Calculated properties

Ge2SbAuTe5 (P3m1), (11-20) surface, 4.2 Å film / DFT-LDA (remark: doubtful: it includes the strain energy of another functional's geometry) / E_surf 0.4 J/m²
orthorhombic ordered GeS₀.₅Se₀.₅ (Pmc2₁) / DFT (PBEsol) / me* 0.24 mₑ
cubic GeNiSi (F-43m) / DFT (PBEsol) / average DOS within approximately ±0.2 eV of the Fermi level 0.327 states/eV per atom / mean carrier speed at the Fermi energy 7.633 10⁵ m/s
FeSi-type manganese silicide / PET-OMat-S (machine-learned potential) / volume 12 Å^3/atom; vs experiment: volume = 11.82 Å³/atom (diffraction)
Tl3AsSeS2 (Cm) / PW91 / computed band-gap energy 1.0 eV
orthorhombic TiNbGe₂ (Cmmm) / PW91 (remark: doubtful: it includes the strain energy of another functional's geometry) / formation energy from the elements -0.3 eV atom⁻¹
rhombohedral ordered Cd₀.₅Zn₀.₅Te (R3m) / LDA (VWN) / computed largest Eg near the Fermi energy 0.484 eV / computed gap between the highest occupied and lowest unoccupied levels 0.484 eV
alpha-stannous sulfide, (010) slab, 6.0 Å film / HSE06 hybrid DFT / computed band-gap energy 1.3 eV; vs experiment: bulk SnS (Pnma): band gap = 1.1 eV